| Formula | Space group | System | Theory | Mean atomic volume [Å³ per atom] | experiment |
|---|---|---|---|---|---|
| GaSn | Imm2 | -1% biaxial strain in the (001) plane | GGA-PBE | 23.6 | - |
| A15 V₃Si | #223 | ε_biax = -2% in the (111) plane | AM05 | 12.3 | unstrained V3Si (Pm-3n): volume 13.03 Å³/atom (diffraction) |